| Formula | Symmetry | Case | Theory | Remark | Result | expt. |
|---|---|---|---|---|---|---|
| CaNiPH | P6_3mc, #186 | - | MS0 | - | DOS within ~0.2 eV of EF 0.726 states/eV per atom | - |
| vanadium silicide VSi2 | Pnma, #62 | - | MS0 | - | V/N 13.5 A^3/atom | VSi2 (P6422): volume = 12.82 Å³/atom (diffraction) |
| Ba2RuMgN | P4/mmm | - | GAM | - | B0 46 GPa | - |
| intermetallic La4Au3Pb | Pmm2, #25 | - | mBEEF | - | V/N 28.8 A^3/atom | - |
| cubic PuAl3 | - | (001) plane strained biaxially by +3% | LDA | doubtful: the result may have an error that comes from the set-up or the analysis | highest spin magnetic moment among all atomic sites 4.790 μ_B | - |
| strontium calcium manganese arsenide SrCaMn8As4 | P2/m, #10 | - | PBEsol | doubtful | net spin moment 0.25 μ_B/atom | - |
| intermetallic VCrFe4Pt18 | I4/mmm, #139 | -2.4% biaxial (001) strain at constant perpendicular cell length | PBEsol | not the ground state | computed bandgap energy 0.00 eV | - |
| Zn3Hg2S4Te | Imm2 | +1.6% biaxial strain in the (001) plane | r2SCAN | - | computed bandgap energy 0.32 eV | - |
| CaCu2GeSe4 | I-4, #82 | - | optB88-vdW | doubtful | mh* (harmonic average over directions) 0.407 m_e | - |
| niobium vanadium nitride Nb2VN3 | Cm, #8 | +2.4% strain along the [100] axis, no transverse cell relaxation | optB86b-vdW | - | DOS within ~0.4 eV of EF 0.299 states/eV per atom | - |
| intermetallic LiNbRhTl | F-43m, #216 | - | HSE06 | - | electron band mass 2.86 m_e | - |
| Hf2RuPdP2 | I-42d | - | PET-MAD-S 1.6 (machine-learned potential) | - | GH 45.31 GPa; Hill-averaged Young's modulus 125.2 GPa; elastic stiffness c11 211.6 GPa; elastic stiffness c12 160.1 GPa; elastic stiffness c13 152.9 GPa; elastic stiffness c33 224.6 GPa | - |
| InSH | Pm, #6 | -1% uniaxial deformation along [001] | PET-MAD-S 1.6+D3(BJ) (machine-learned potential) | - | V/N 21.6 A^3/atom | - |
| sodium iron aluminum hydride NaFeAlH6 | P312, #149 | (0001) plane strained biaxially by +0.75% | PBEsol | - | electron band mass 1.06 m_e | - |
| intermetallic RhIn2 | Fm-3m, #225 | - | rMS-RPBEl | - | V/N 21.2 A^3/atom | - |
| B5P2AsSb2 | Imm2, #44 | - | PBEsol | - | lowest optical phonon frequency at Γ (imaginary shown as negative) 97.90 cm⁻¹ | - |
| Rb2GeSb2 | Ibam, #72 | constrained to the Rb2SnSb2 lattice | PBEsol | - | B0 11 GPa | - |
| intermetallic Ti2CuAl | Pmmm, #47 | +3% biaxial (001) strain at constant perpendicular cell length | PBEsol | - | DOS within ~0.2 eV of EF 0.878 states/eV per atom; strain energy Es 22.40 meV per atom; mean in-plane stress (negative in compression) 7.825 GPa | - |
| intermetallic PtCo3Ga4 | R3, #146 | magnetic moments reversed on every other (0001) plane | r2SCAN | - | net spin moment 0.00 μ_B/atom | - |
| Cs6OTe2 | P-3m1, #164 | at 0.5 GPa | DD-r2SCANH | - | computed lowest direct bandgap 3.459 eV; median energy of optical transitions 6.953 eV | - |
| tantalum tungsten molybdenum selenide Ta2WMoSe8 | P-6m2, #187 | - | r2SCAN+D3(BJ) | - | V/N 21.3 A^3/atom | - |
| CaAu2 | P6/mmm | - | HSE12s | - | DOS within ~0.2 eV of EF 0.273 states/eV per atom | - |
| Al5Te6 | C2/m | - | HSE12s | - | V/N 25.6 A^3/atom | - |
| rubidium magnesium tin silicide Rb4Mg2SnSi | Amm2, #38 | constrained to the Cs4Mg2SnSi lattice | PBEsol+D3(BJ) | doubtful: the gap is so narrow that the bands may be crossed or inverted | computed bandgap energy 0.10 eV | - |
| GeCu2O4 | C2/c | -0.5% biaxial strain in the (110) plane | PBEsol+DMFT | - | highest long-lived on-site d-electron moment in the paramagnetic (PM) phase 0.858 μ_B; largest equal-time local magnetic moment of any d shell 0.940 μ_B | - |
| orthorhombic InVO4 | - | - | HSE06 | - | cell length a 5.720 Å; lattice parameter b 8.582 Å; unit-cell parameter c 6.661 Å; density 4.668 g/cm³; average nearest-neighbor distance 1.766 Å | a = 5.758, b = 8.53, c = 6.587 Å (powder X-ray diffraction, on the paper's own axes); InVO4 (phase not stated): density = 4.61 g/cm³ (crystalline phase) |
| lead nickel chloride PbNi2Cl6 | P-31m, #162 | - | MACE-MPA-0 (machine-learned potential) | - | V/N 24.1 A^3/atom | - |
| La4SnAsTe2 | P2/m, #10 | - | HSE06 | - | formation energy per atom -1.65 eV/atom | - |
| Zr2SnS6 | P-3m1 | -3.6% biaxial strain in the (0001) plane, other dimensions held | CAM-B3LYP | - | computed bandgap energy 4.01 eV | - |
| Pb2Zn3S4Se | R3m, #160 | - | HSE06 | - | computed bandgap energy 0.59 eV | - |
| strontium scandium sulfide SrSc2S4 | I422, #97 | constrained to the SrAl2S4 lattice | DD-r2SCANH | - | computed bandgap energy 2.90 eV | - |
| HfS2O6 | P-3m1 | - | DD-RSH-CAM | - | computed bandgap energy 7.23 eV | - |